Calculated properties

- SrCuSi (P63/mmc): DFT (PBEsol) V/N 22.0 Å³ per atom
- Fe5Sn (Cmmm): DFT (PBEsol) V/N 12.4 Å³ per atom
- YRh3Si2 (P6/mmm): DFT-LDA V/N 15.4 Å³ per atom
- Cd2SeTe (P3m1): r2SCAN meta-GGA V/N 32.0 Å³ per atom
- Co3GaAl2In (C2/m), (001) biaxial strain, ε = -3%: PET-OMat-S (machine-learned potential) V/N 13.7 Å³ per atom
- Sn4C2TeSe (P-6m2), pressure: 6 GPa: DFT (PBEsol) V/N 18.6 Å³ per atom
- MgZrRhIn (F-43m): SevenNet-0 (machine-learned potential) V/N 18.5 Å³ per atom
- Mg3Pd4Al (I4/mmm): DFT-LDA V/N 14.7 Å³ per atom
- SrCoPdO6 (P312): DFT (PBEsol) V/N 12.9 Å³ per atom
- Cl (Cmce), pressure: 3 GPa: PET-OMAD-S+D3(BJ) (machine-learned potential) V/N 20.5 Å³ per atom; vs measured: Cl (Cmce) at ambient pressure: volume 27.53 Å³/atom (22 K, diffraction)
- CoAgAu5 (R3m), spin-restricted: r2SCAN meta-GGA V/N 16.5 Å³ per atom
- PuRh3 (Pm-3m), +3.6% biaxial strain in the (111) plane: SG4 V/N 15.7 Å³ per atom; vs measured: unstrained PuRh3 (Pm-3m): volume 16.51 Å³/atom (diffraction)